Computed values

Ba2ZnTeO6 (Fm-3m); r2SCAN; electronic band gap at room temperature from the r2SCAN meta-GGA: 1.06 eV; vs measured: Ba2ZnTeO6 (12-layer polytype, R-3m): band gap = 3.52 eV (powder, UV-visible absorption)